DFT results

Q: What does LAK give for a neutral gallium-on-indium antisite (GaIn) in AlGa₂InO₆ (R3) (40-atom supercell, elemental reference states) (remark: doubtful: it includes the strain energy of another functional's geometry)?
A: The defect formation energy is -0.64 eV.

Q: What does PET-MAD-S 1.6 (machine-learned potential) give for KTl2Li3I3Br3 (Cm)?
A: The bulk modulus is 20 GPa.

Task: estimate the SevenNet-0+D3(BJ) (machine-learned potential) result for a sheet of Bi₂SeTe₂ (R-3m) (1 ML).
Answer: cleavage energy 0.39 J/m2

Task: estimate the PBE+D3(BJ) result for SbAs7S12 (Pm).
Answer: energy of formation -0.22 eV/atom

Experimentally, B2V (P6/mmm) has a work function of 3.88 eV (probably effective work function, thermionic emission).
Q: What does DFT (LDA) give for hexagonal B₂V(11-20) (9.0 Å thick film)?
A: The work function is 5.65 eV.

Task: estimate the DFT-PBEsol result for CoFe₂O₃(001) (I4/mmm) (19.0 Å thick film).
Answer: mean distance to the nearest neighbour 2.077 Å, distance between the film's outermost nuclei 17.10 Å and shortest distance between two atoms 2.005 Å

Q: What does DFT-PBE give for AlAs₆In₅(010) (Cm) (19.1 Å thick film)?
A: The computed band gap is 0.59 eV.

Q: What does DFT-PBEsol give for ordered BaSi₁.₅Ge₀.₅ (Imm2)?
A: The lattice constant a is 4.560 Å, the lattice constant b is 4.715 Å, the lattice constant c is 14.20 Å, the density is 4.693 g/cm³, the mean distance to the nearest neighbour is 2.682 Å and the shortest distance between two atoms is 2.335 Å.

Experiment gives bulk ZrO2 (P21/c) a band gap of 5.5 eV.
Q: What does HSE06@PBE give for the (001) surface of monoclinic ZrO2 (P21/c) (5.2 Å film)?
A: The computed band gap is 5.85 eV.

Task: estimate the DFT (LDA) result for S substituting for Cl in Ac2O2BrCl (P4mm) (1 in 4) (remark: doubtful: it includes the strain energy of another functional's geometry).
Answer: substitution energy 3.19 eV

Q: What does DFT-PBE give for a cobalt atom occupying a ruthenium lattice site (CoRu) in Al₂BLaRu₂ (P4/mmm) (sublattice concentration 1/8)?
A: The density of states within about 0.4 eV of the Fermi level is 0.432 states/eV per atom.

Q: What does PET-OMat-S+D3(BJ) (machine-learned potential) give for P substituting for Se (site 1 of 2) in WSeS (P-1) (1 in 8)?
A: The substitution energy is 0.87 eV.

Q: What does DFT-HSE06 give for Bi₂Sb₂SeTe₅ (Cm)?
A: The computed band gap is 0.19 eV.

Q: What does SevenNet-l3i5 (machine-learned potential) give for a phosphorus atom occupying an oxygen lattice site (PO) in O₄Pd₃Sr (Pm-3n) (sublattice concentration 1/16)?
A: The substitution energy is 2.36 eV.

Task: estimate the r2SCAN+rVV10 result for a neutral Si vacancy (next to 4 Mo, 5 Si and 1 Ta) in TaWMo2Si8 (Pmmm) (24-atom cell).
Answer: density of states within about 0.4 eV of the Fermi level 0.318 states/eV per atom

Q: What does MACE-MPA-0+D3(BJ) (machine-learned potential) give for an indium atom occupying a germanium lattice site (InGe) in ordered Ge₀.₅Si₀.₅O₂ (I4₁md) (sublattice concentration 1/6)?
A: The substitution energy is 2.87 eV.

Task: estimate the PBE+D3(BJ) result for Ag₃Sb (Pmmn).
Answer: density of states within about 0.2 eV of the Fermi level 0.222 states/eV per atom

Task: estimate the MACE-MPA-0 (machine-learned potential) result for the neutral cesium vacancy (VCs) (12-fold site) in Cs₃NbO₈ (I-42m) (48-atom supercell, elemental reference states).
Answer: defect formation energy 3.20 eV

Q: What does DFT-PBE give for a carbon atom occupying a nitrogen lattice site (CN) (next to 1 Al and 5 Sc) in ordered Sc₀.₇₅Al₀.₂₅N (I4/mmm) (sublattice concentration 1/16)?
A: The lattice constant a is 4.477 Å, the lattice constant c is 8.782 Å, the mean distance from the doped site to its 6 nearest neighbours is 2.242 Å and the change in volume per atom is 1.055 %.

Q: What does PBE+D3(BJ) give for Ge₂Sn (Cm)?
A: The volume is 27.2 Å³/atom.

Task: estimate the PBEsol+D3(BJ) result for neutral xenon at an interstitial site (Xeᵢ) in ClLi (Immm) (-2% biaxial (110) strain, 32-atom supercell, Li-rich conditions) (remark: doubtful: it includes the strain energy of another functional's geometry).
Answer: defect formation energy 5.38 eV

Q: What does DFT-PBEsol give for the neutral aluminum vacancy (VAl) (site 4 of 4) in Al₄As₂GaInP₄ (C2) (48-atom supercell, elemental reference states)?
A: The defect formation energy is 4.35 eV.

Q: What does r2SCAN+D3(BJ)-ATM give for the neutral silicon vacancy (VSi) in FeB-type LaSi (Pnma) (Si-rich case, periodic cell with 32 atoms)?
A: The defect formation energy is 2.34 eV.

Task: estimate the DFT (LDA) result for the (100) surface of anhydrite II (CaO₄S) (7.0 Å thick film) (remark: doubtful: it includes the strain energy of another functional's geometry).
Answer: surface energy 0.39 J/m2

Q: What does DFT-PBE give for the (100) surface of CoNi4Si10 (C2/m) (11.0 Å film)?
A: The density of states within about 0.2 eV of the Fermi level is 0.315 states/eV per atom.

Q: What does DFT-PBE give for a neutral Ta vacancy in TaSTe (I-4m2) (24-atom cell, from the pure elements) (remark: doubtful: it includes the strain energy of another functional's geometry)?
A: The defect formation energy is 2.03 eV.

Q: What does PBE+D3(BJ) give for BiSb₃Se₂Te₄ (P1)?
A: The computed gap between filled and empty levels is 0.068 eV.

Q: What does PET-OMat-S+D3(BJ) (machine-learned potential) give for AgAlCl₄ (C2/m)?
A: The shear modulus (Hill average) is 7.94 GPa, the Young's modulus (Hill average) is 21.16 GPa and the Poisson's ratio (Hill average) is 0.332.

Q: What does DFT-PBE give for the neutral silicon vacancy (VSi) (site 4 of 8) in ordered Ge₀.₂Si₀.₈ (Cm) (Ge-rich case, periodic cell with 30 atoms) (remark: doubtful: it includes the strain energy of another functional's geometry)?
A: The defect formation energy is 2.41 eV.

Task: estimate the DFT (LDA) result for a fluorine atom occupying an oxygen lattice site (FO) (next to 2 Hf and 1 Nb) in Hf₂NbO₈Ti (C2/m) (x_F = 12.5%).
Answer: lattice constant a 9.346 Å, lattice constant b 6.219 Å, lattice constant c 4.746 Å, mean distance from the doped site to its 3 nearest neighbours 2.153 Å and change in volume per atom -0.125 %

Q: What does DFT-PBE give for ordered InAs₀.₅Sb₀.₅(11-20) (R-3m) (8.3 Å thick film)?
A: The surface energy is 0.40 J/m2.

Task: estimate the DFT-PBEsol result for CdS₂SeZn₂(100) (Imm2) (5.9 Å thick film).
Answer: computed band gap 1.89 eV